Simulation summary

Task: estimate the GGA-PBEsol result for C substituting for N (1-fold site) in GaAlNAs in P3m1 (12.5% C).
Answer: electronic DOS in a window of about ±0.4 eV centered on the Fermi energy 0.108 states/eV per atom

Q: What does GGA-PBEsol give for an As-for-Sn substitution in Fe₃Sn in Fm-3m, no. 225 (1/8 substitution)?
A: The electronic DOS in a window of about ±0.4 eV centered on the Fermi energy is 0.855 states/eV per atom, the spin polarisation near the Fermi level is -29.68 %, the M_tot per cell is 48.42 μ_B and the highest spin moment of any atom is 2.601 μ_B.

Q: What does GGA-PBE give for Al₃Ag in Pm-3m, no. 221?
A: The electronic DOS in a window of about ±0.4 eV centered on the Fermi energy is 0.375 states/eV per atom.

Task: estimate the GGA-PBEsol result for an O-for-N substitution (site 1 of 2) in Zr₂TiN₃ in Immm, no. 71 (6.67% O doping).
Answer: electronic DOS in a window of about ±0.4 eV centered on the Fermi energy 0.389 states/eV per atom

Q: What does r2SCAN meta-GGA give for a Ni-for-Co substitution in L21 MnCo₂Ge (25% Ni doping)?
A: The electronic DOS in a window of about ±0.4 eV centered on the Fermi energy is 0.247 states/eV per atom, the M_tot per cell is 11 μ_B and the highest spin moment of any atom is 3.393 μ_B.

Task: estimate the GGA-PBE result for a two-dimensional crystal of MoTe₂.
Answer: electronic DOS in a window of about ±0.4 eV centered on the Fermi energy 0.296 states/eV per atom

Q: What does optB88-vdW give for the neutral Se self-interstitial in Hf₂TiSe₆ in C2/m, no. 12 (27 atoms/cell)?
A: The electronic DOS in a window of about ±0.4 eV centered on the Fermi energy is 0.131 states/eV per atom.

Q: What does GGA-PBEsol give for Ta₅VN₆ in P-6, no. 174?
A: The electronic DOS in a window of about ±0.4 eV centered on the Fermi energy is 0.182 states/eV per atom.

Q: What does rev-vdW-DF2 give for NbWS2Se2 in P-6m2 (remark: doubtful)?
A: The electronic DOS in a window of about ±0.4 eV centered on the Fermi energy is 0.394 states/eV per atom.

Task: estimate the GGA-PBEsol result for hexagonal close-packed Mg.
Answer: electronic DOS in a window of about ±0.4 eV centered on the Fermi energy 0.388 states/eV per atom, Drude ħω_p (rms average over x, y and z) 7.731 eV, ħω_p,ab 7.547 eV, c-axis Drude plasma frequency 8.086 eV, product of resistivity and electron mean free path, averaged over directions 9.484 10⁻¹⁶ Ω m² and product of resistivity and electron mean free path in the ab plane 9.799 10⁻¹⁶ Ω m²

Task: estimate the WC result for Sn substituting for In in Hf2InC MAX phase in P63/mmc (under +1.5% of biaxial strain in the (0001) plane (on the ordered crystal's own axes), 25% Sn).
Answer: electronic DOS in a window of about ±0.4 eV centered on the Fermi energy 0.282 states/eV per atom

Task: estimate the r2SCAN meta-GGA result for an Al-for-Ni substitution (next to 4 Ni and 8 Zn) in Ni₅AuZn₆ in Pmmm, no. 47 (1/10 substitution).
Answer: electronic DOS in a window of about ±0.4 eV centered on the Fermi energy 0.357 states/eV per atom

Q: What does GGA-PBEsol give for Sb substituting for Ge (site 2 of 3) in Ge7Si in R3 (3.57% Sb)?
A: The electronic DOS in a window of about ±0.4 eV centered on the Fermi energy is 0.246 states/eV per atom.

Task: estimate the GGA-PBEsol result for a Ge-for-Al substitution in ThAl₂ in Fd-3m, no. 227 (1/16 substitution).
Answer: electronic DOS in a window of about ±0.4 eV centered on the Fermi energy 0.812 states/eV per atom

Task: estimate the rVV10 result for the neutral S self-interstitial in NbWSSe₃ in P3m1, no. 156 (24 atoms/cell).
Answer: electronic DOS in a window of about ±0.4 eV centered on the Fermi energy 0.297 states/eV per atom

Q: What does GGA-PBEsol give for PtPdGeSi in Pmn2₁, no. 31?
A: The electronic DOS in a window of about ±0.4 eV centered on the Fermi energy is 0.266 states/eV per atom.

Q: What does r2SCAN meta-GGA give for Mg12CdAgIn2 in I4/mmm?
A: The electronic DOS in a window of about ±0.4 eV centered on the Fermi energy is 0.381 states/eV per atom.

Q: What does GGA-PBEsol give for MgAl₃ in P6₃/mmc, no. 194?
A: The electronic DOS in a window of about ±0.4 eV centered on the Fermi energy is 0.394 states/eV per atom, the highest zone-center phonon frequency of the computed cell is 315.0 cm⁻¹ and the ΔE_mix vs. P63/mmc Mg and P63/mmc Al is 2.519 meV/atom.

Q: What does r²SCAN+SOC give for Hf substituting for V (3-fold site) in V5B2Si in Fmmm (1 in 20)?
A: The electronic DOS in a window of about ±0.4 eV centered on the Fermi energy is 0.442 states/eV per atom.

Q: What does GGA-PBE give for Mg₇La in P4/mmm, no. 123 (ε_biaxial = +2%, strain plane (001))?
A: The electronic DOS in a window of about ±0.4 eV centered on the Fermi energy is 0.532 states/eV per atom.

Q: What does r2SCAN meta-GGA give for Na₂Re₂AsP in P4mm, no. 99 (ε_biaxial = +3%, strain plane (001))?
A: The electronic DOS in a window of about ±0.4 eV centered on the Fermi energy is 0.524 states/eV per atom.

Q: What does GGA-PBEsol give for a neutral Sb interstitial in rock-salt YSb in Fm-3m (32-atom cell)?
A: The electronic DOS in a window of about ±0.4 eV centered on the Fermi energy is 0.317 states/eV per atom.

Task: estimate the PBE+rVV10L result for SrCdAl2Sb in P3m1.
Answer: electronic DOS in a window of about ±0.4 eV centered on the Fermi energy 0.315 states/eV per atom

Q: What does GGA-PBE give for a neutral O vacancy (site 2 of 4) in Ba₃TaTi₂O₉ in P4/mmm, no. 123 (30 atoms/cell)?
A: The electronic DOS in a window of about ±0.4 eV centered on the Fermi energy is 0.327 states/eV per atom.

Task: estimate the RPBE result for a Br-for-Te substitution in Hf₂SSe₂Te in P3m1, no. 156 (25% Br doping) (remark: doubtful).
Answer: electronic DOS in a window of about ±0.4 eV centered on the Fermi energy 0.207 states/eV per atom

Q: What does revPBE give for Mg₂In in P-62m, no. 189?
A: The electronic DOS in a window of about ±0.4 eV centered on the Fermi energy is 0.382 states/eV per atom.

Task: estimate the DFT-LDA result for WSnTe₄ in Imma, no. 74.
Answer: electronic DOS in a window of about ±0.4 eV centered on the Fermi energy 0.573 states/eV per atom

Q: What does GGA-PBE give for NiAl₃ in P-6m2, no. 187?
A: The electronic DOS in a window of about ±0.4 eV centered on the Fermi energy is 0.436 states/eV per atom.

Task: estimate the r2SCAN meta-GGA result for ZrNbCN in P4/mmm.
Answer: electronic DOS in a window of about ±0.4 eV centered on the Fermi energy 0.362 states/eV per atom

Task: estimate the rev-vdW-DF2 result for a neutral Cu vacancy in WMoCuAl₅ in Cmmm, no. 65 (+1.5% biaxial strain in the (110) plane of the ordered structure, 32-atom supercell).
Answer: electronic DOS in a window of about ±0.4 eV centered on the Fermi energy 0.213 states/eV per atom

Q: What does GGA-PBE give for a neutral Se-on-S antisite (next to 3 V) in WVS₂Se₂ in P3m1, no. 156 (24 atoms/cell)?
A: The electronic DOS in a window of about ±0.4 eV centered on the Fermi energy is 0.260 states/eV per atom, the spin polarisation near the Fermi level is -21.59 %, the M_tot per cell is 3.434 μ_B and the highest spin moment of any atom is 1.041 μ_B.

Q: What does PW91 give for cubic Heusler Mn₃Ge (remark: doubtful)?
A: The electronic DOS in a window of about ±0.4 eV centered on the Fermi energy is 0.741 states/eV per atom, the spin polarisation near the Fermi level is 78.33 % and the highest spin moment of any atom is 2.508 μ_B.
As measured, Mn3Ge (hexagonal, breathing kagome, P63/mmc) has an ordered moment of 2.2 μB (for Mn, 10 K, polarized neutron diffraction).